DFT results

1. Ba2 I2 O1 in Ibam: LDA lattice constant a 7.241 Å, lattice constant b 13.72 Å, lattice constant c 6.651 Å, density 5.471 g/cm³, mean distance to the nearest neighbour 2.881 Å [experimental value: a = 7.472 Å (single crystal, 173 K, single-crystal X-ray diffraction, on the paper's own axes)]
2. Ge1 Ni2 Pt2 Si3 in Pm: PBEsol volume 14 Å³ per atom
3. Ba4 Bi1 Sb1 in I4mm, -1.6% biaxial strain in the (001) plane: PBE lattice constant a 5.246 Å, lattice constant c 19.32 Å, density 5.498 g/cm³, mean distance to the nearest neighbour 3.613 Å, shortest distance from Sb to its first shell of neighbours 3.583 Å, longest distance from Sb to its first shell of neighbours 3.813 Å
4. VCl2 (vanadous chloride) in C2/m: rVV10 volume 21 Å³ per atom
5. CuAu-ordered GaAlN2 in P-4m2: r2SCAN (remark: doubtful: it includes the strain energy of another functional's geometry) energy relative to the Pmn21 structure 11.82 meV/atom
6. AlB2-type zirconium boride in P6/mmm: PBEsol volume 10 Å³ per atom [experimental value: volume = 10.18 Å³/atom (diffraction)]
7. beta-nickel monoaluminide, -1.5% biaxial strain in the (001) plane: EAM (force field) lowest optical phonon at the zone centre (negative if imaginary) 325.3 cm⁻¹
8. Ir1 O3 V1 in R3c: PBE (remark: not the ground state) largest spin moment on one atom 1.421 μB
9. zinc-blende SiGe in F-43m: r2SCAN+SOC (remark: doubtful: it includes the strain energy of another functional's geometry) energy relative to the P21 structure 2.73 meV/atom
10. KLaHf2S6 in P4/mmm: r2SCAN (remark: doubtful: the cell is unstable against strain in DFT) bulk modulus 82 GPa
11. Mo1 S1 Se3 V1 in P3m1: rev-vdW-DF2 energy of formation -0.8 eV per atom
12. Se5 Ta1 V1 in Pm, +1% biaxial strain in the (001) plane: PET-OMat-S+D3(BJ) (machine-learned potential) volume 28 Å³ per atom